Q: What does SevenNet-0 (machine-learned potential) give for hexagonal SrPt<sub>3</sub>Zn<sub>2</sub> (space group P6/mmm)?
A: The c<sub>44</sub> is 33.19 GPa, the Poisson's ratio (Voigt–Reuss–Hill average) is 0.365, the v<sub>L</sub> (polycrystal) is 3.955 km/s, the polycrystalline transverse sound velocity is 1.823 km/s and the Debye temperature Θ<sub>D</sub> from the average sound velocity is 230.3 K.

Q: What does r2SCAN give for rhombohedral Ca<sub>2</sub>Ag<sub>3</sub>Au (space group R-3m)?
A: The enthalpy of formation is -0.37 eV/atom.

Task: estimate the vdW-DF-C09 result for rhombohedral InSe.
Answer: calculated E<sub>g</sub> 0.19 eV
Experiment gives it a band gap of 1.25 eV (γ, single crystal, 298 K, PL peak energy, exfoliated multilayer flake about 20 nm thick, photoluminescence).

Q: What does PBEsol give for InSbSe2 (space group P4/mmm)?
A: The atomic volume is 25.3 A^3/atom.

Task: estimate the LDA result for tetragonal YCu<sub>4</sub>Zn<sub>2</sub> (space group I4/mmm) (remark: without LO-TO splitting).
Answer: highest phonon wavenumber at q = 0 (without LO–TO splitting) 322 1/cm

Task: estimate the PET-OMat-S (machine-learned potential) result for cubic Laves phase TaCr<sub>2</sub>.
Answer: atomic volume 13.9 A^3/atom
Measurements on TaCr2 (P63/mmc) find a volume of 14.11 Å³/atom (diffraction).

Q: What does SOGGA11 give for tetragonal Ga<sub>7</sub>PSb<sub>6</sub> (space group I-4m2)?
A: The enthalpy of formation is -0.02 eV/atom.

Q: What does HSE06 give for hexagonal Pd<sub>5</sub>Mg (space group P-62m) (remark: doubtful)?
A: The average DOS within approximately ±0.2 eV of the Fermi level is 0.765 states/eV per atom.

Q: What does HSEsol give for tetragonal Zr<sub>4</sub>TiZn (space group P4/mmm)?
A: The average DOS within approximately ±0.2 eV of the Fermi level is 1.004 states/eV per atom.

Task: estimate the PBEsol result for orthorhombic Zr<sub>5</sub>Mo (space group Cmmm).
Answer: calculated E<sub>g</sub> 0.00 eV

Q: What does HSE06 give for monoclinic YNi (space group P2<sub>1</sub>/m) (remark: doubtful: it relaxed to a cell whose proportions differ from the given one's by over 8%)?
A: The atomic volume is 20.0 A^3/atom.
In experiments on YNi (Pnma), the volume is 20.34 Å³/atom (diffraction).

Q: What does MACE-MPA-0+D3(BJ) (machine-learned potential) give for MgZnO2 (space group R3m) (+1.2% biaxial strain in the (10-10) plane)?
A: The strain energy E<sub>s</sub> is 1.993 meV atom⁻¹ and the mean biaxial stress (tension positive) is 2.217 GPa.

Q: What does HISS give for tetragonal Sc<sub>3</sub>MgAg<sub>2</sub> (space group P4/mmm)?
A: The atomic volume is 21.4 A^3/atom.

Q: What does HSE06 give for rhombohedral ordered Cd<sub>0.25</sub>Hg<sub>0.25</sub>Zn<sub>0.5</sub>S (space group R3m) (ε_[11-20] = -4.5%, uniaxial) (remark: without LO-TO splitting)?
A: The highest phonon wavenumber at q = 0 (without LO–TO splitting) is 336 1/cm.

Task: estimate the PBEsol result for tetragonal Fr<sub>5</sub>HBr<sub>4</sub> (space group I4/m).
Answer: electron effective mass m* 0.57 m_0

Q: What does SevenNet-0 (machine-learned potential) give for tetragonal ordered Ba<sub>0.5</sub>Sr<sub>1.5</sub>Zn (space group P4mm) (ε_[001] = +2%, uniaxial)?
A: The atomic volume is 40.4 A^3/atom.

Q: What does rVV10 give for orthorhombic BrI (space group Cmcm)?
A: The highest zone-center phonon frequency of the computed cell is 166.7 1/cm.

Task: estimate the PBEsol result for rhombohedral Zr<sub>2</sub>CO (space group R-3m) (ε_[0001] = +1%, uniaxial).
Answer: intrinsic resistivity at 300 K 15.1 uOhm cm

Q: What does r2SCAN+rVV10+SOC give for Ti2TaMoNb2C6 (space group C2) (-0.5% biaxial strain in the (001) plane)?
A: The calculated E<sub>g</sub> is 0.00 eV.

Q: What does PET-OMAD-S (machine-learned potential) give for tetragonal Ta<sub>2</sub>Hf<sub>5</sub> (space group I4/mmm)?
A: The incompressibility is 99 GPa.

Task: estimate the r2SCAN result for Ba4SeS2Te (space group Pmmm).
Answer: enthalpy of formation -2.30 eV/atom

Q: What does r2SCAN give for AlInGaBSb3As (space group Pm)?
A: The mean nearest-neighbour distance of As is 2.354 Å and the mean nearest-neighbour distance of Sb is 2.406 Å.

Q: What does HSE06+BSE give for CaGeI4 (space group C2/m)?
A: The refractive index at λ = 589 nm from the Bethe–Salpeter equation is 2.761.

Q: What does v2-sregTM give for TaZr2SiC4 (space group P3m1) (at 4.5 GPa)?
A: The average DOS within approximately ±0.2 eV of the Fermi level is 0.442 states/eV per atom.